Calculated properties

Within r2SCAN+rVV10, rock-salt CaS [Fm-3m] is found to have a highest phonon frequency as q → 0 including the nonanalytic term of 355 cm^-1 and a ν_LO(Γ) of 355 cm^-1. As measured, it has a zone-centre LO phonon of 342 cm⁻¹.
Ca2ZnSi2O7 [P-421m] was studied in r2SCAN, where its heat of formation equals -3.00 eV per atom.
Ni3Ti-type Pd3Ti was studied in rev-vdW-DF2, where its heat of formation equals -0.67 eV per atom. In the lab, it shows a formation enthalpy of -260 kJ/mol.
nine-layer rhombohedral RuBaO3 was studied in SCAN, where its heat of formation equals -2.08 eV per atom.
GdSi [Pnma] was studied in PBE, where its lattice parameter a equals 8.017 Å, its unit-cell parameter b equals 3.867 Å and its lattice parameter c equals 5.764 Å. As measured, GdSi (Pnma) has a = 7.973, b = 3.858, c = 5.753 Å (diffraction, on the paper's own axes).
Within PBE+D3, CsCl-type NiTi is found to have a volume of 13.1 A^3/atom. When NiTi (P21/m) is measured, the volume is 13.70 Å³/atom (diffraction).
CsBiGeS4 [P21/c] was studied in r2SCAN, where its volume equals 29.7 A^3/atom. When it is measured, the volume is 28.72 Å³/atom (153 K, diffraction).
Cr2O3 [R-3c] was studied in vdW-DF2, where its elastic tensor component C33 equals 300 GPa, its elastic tensor component C44 equals 129 GPa and its elastic tensor component C66 equals 94.0 GPa. In the lab, it shows a C33 of 362 GPa (eskolaite, 298 K) and a C44 of 159 GPa (eskolaite, 298 K).